Experimentally, Li (Im-3m) has a volume of 21.05 Å³/atom (20 K, diffraction). We ran DFT (r2SCAN) on bcc metallic lithium and found that its atomic volume is 21.0 A^3/atom.
In the lab, ZnO (P63mc) at ambient pressure shows a band gap of 3.4 eV (298 K). When B1 zinc monoxide (at 3 GPa) is calculated with GW (G0W0@PBE), the calculated minimum direct band gap is 3.589 eV.
We ran PET-OMAD-S (machine-learned potential) on orthorhombic HInO2 (Pmn21, orthorhombic) and found that its bulk elastic modulus is 130 GPa.
When hexagonal WB (tungsten monoboride) (P-6m2, hexagonal) is calculated with DFT-PBEsol, the single-crystal elastic constant C13 is 233.2 GPa, the single-crystal elastic constant C33 is 507.0 GPa, the single-crystal elastic constant C44 is 92.42 GPa, the isotropic Poisson ratio (VRH) is 0.372, the polycrystalline longitudinal sound velocity is 5.425 km/s and the S-wave velocity of the polycrystalline material is 2.452 km/s.
When rock-salt lanthanum monoselenide (Fm-3m, cubic) is calculated with DFT-PBE, the average DOS within approximately ±0.2 eV of the Fermi level is 0.614 states/eV per atom and the mean Fermi velocity ⟨v_F⟩ is 6.754 10⁵ m/s.
In experiments on unstrained ZrN (Fm-3m), the volume is 11.99 Å³/atom (diffraction). When rock-salt zirconium(III) nitride (+3.6% biaxial strain in the (001) plane) is calculated with DFT (r2SCAN), the atomic volume is 12.7 A^3/atom.
When tetragonal Ag2Sc (I4/mmm, tetragonal) is calculated with optB86b-vdW, the average DOS within approximately ±0.2 eV of the Fermi level is 0.404 states/eV per atom and the mean Fermi velocity ⟨v_F⟩ is 5.114 10⁵ m/s.
We ran DFT (LDA) on HfNbSi (P3m1) and found that its atomic volume is 18.1 A^3/atom.
When cubic NiSi2 (nickel disilicide) (Fm-3m, cubic) is calculated with DFT (r2SCAN) (remark: without LO-TO splitting), the highest Γ-point phonon frequency is 334 cm-1.
We ran DFT (r2SCAN) on tetragonal MoW2 (I4/mmm, tetragonal) and found that its resistivity–mean free path product in the basal plane is 8.035 10⁻¹⁶ Ω m² and its ρ_0 × λ (∥ c) is 7.925 10⁻¹⁶ Ω m².
We ran PBEsol+D3(BJ) on cubic K3P (tripotassium phosphide) (Fm-3m, cubic) and found that its calculated energy gap is 0.84 eV.
We ran DFT-PBEsol on trigonal AlIn2N3 (P3m1, trigonal) and found that its density ρ is 6.029 g/cm3, its average nearest-neighbour interatomic distance is 2.015 angstrom, its unit cell dimension a is 3.372 angstrom, its c is 8.354 angstrom and its mean distance between the indium site and the 4 closest atoms is 2.124 angstrom.
When tetragonal AlRu2Ta3 (P4/mmm, tetragonal) is calculated with PET-OMat-S (machine-learned potential), the atomic volume is 16.4 A^3/atom.
We ran WC on half-Heusler GeNiTi and found that its effective mass of electrons is 0.90 m_e.
When trigonal Sb2SrZn2 (P-3m1, trigonal) is calculated with DFT-PBEsol, the average DOS within approximately ±0.2 eV of the Fermi level is 0.042 states/eV per atom.
Measurements on In0.5Al0.5N (alloy, wurtzite, P63mc) find an optical gap of 2.56 eV (film, sputtered on sapphire, degenerate n-type 10^20-10^21 cm-3, Burstein-Moss shifted). We ran revPBE+D3(BJ) on rhombohedral ordered In0.5Al0.5N (R3m, rhombohedral) (+3% biaxial strain in the (0001) plane, other dimensions held) and found that its calculated energy gap is 0.91 eV.
When tetragonal AlAsGa2P2 (I-4m2, tetragonal) is calculated with PET-OMat-S (machine-learned potential), the lowest Γ-point phonon frequency excluding acoustic modes (imaginary reported as negative) is 81.76 cm-1, the lattice thermal conductivity at 300 K, averaged over x, y and z is 25.20 W m-1 K-1, the phonon thermal conductivity κ_ph in the plane normal to c at 300 K is 28.16 W m-1 K-1 and the direction-averaged lattice contribution to the thermal conductivity at 300 K with every element isotopically pure is 25.58 W m-1 K-1.
As measured, ZnSe (F-43m) has a shear modulus of 28.9 GPa (polycrystal, ultrasonic pulse-echo overlap), a Young's modulus of 70 GPa, a longitudinal speed of sound of 4.27 km/s (298 K) and a transverse speed of sound of 2.46 km/s. As measured, ZnSe (zinc blende, F-43m) has a Poisson's ratio of 0.28. When orthorhombic ZnSe (zinc monoselenide) (Cmc21, orthorhombic) is calculated with DFT-PBEsol, the VRH shear modulus G is 28.20 GPa, the VRH-averaged elastic modulus E is 73.89 GPa, the highest Γ-point phonon frequency of the simulation cell is 218.3 cm-1, the isotropic Poisson ratio (VRH) is 0.310, the polycrystalline longitudinal sound velocity is 4.378 km/s and the S-wave velocity of the polycrystalline material is 2.297 km/s.
We ran DFT-PBE on tetragonal AlB2N2P (I-4m2, tetragonal) and found that its S-wave velocity of the polycrystalline material is 7.213 km/s and its Debye temperature Θ_D from the average sound velocity is 1119 K.
We ran DFT (r2SCAN) on tetragonal CHfN3Ti3 (P4mm, tetragonal) (remark: doubtful: it includes the strain energy of another functional's geometry) and found that its ΔH_f is -1.75 eV/atom.
In experiments on AlAs (F-43m), the volume is 22.67 Å³/atom (diffraction). We ran GFN1-xTB (tight binding) on zinc-blende AlAs (F-43m) and found that its atomic volume is 21.7 A^3/atom.
When rhombohedral NaO2Tl (R-3m, rhombohedral) (-1% biaxial strain in the (0001) plane) is calculated with PET-MAD-S 1.6 (machine-learned potential), the E_strain is 1.879 meV per atom and the direction-averaged in-plane stress σ_ip (positive for tension) is -2.282 GPa.
When antifluorite dipotassium selenide (at 4 GPa) is calculated with DFT-PBE, the calculated minimum direct band gap is 2.747 eV.
When AlB2-type yttrium diboride (P6/mmm, hexagonal) is calculated with PET-OMAD-S (machine-learned potential), the VRH shear modulus G is 139.6 GPa, the VRH-averaged elastic modulus E is 321.5 GPa, the single-crystal elastic constant C11 is 329.1 GPa, the single-crystal elastic constant C12 is 50.47 GPa, the single-crystal elastic constant C13 is 78.29 GPa and the single-crystal elastic constant C33 is 312.6 GPa.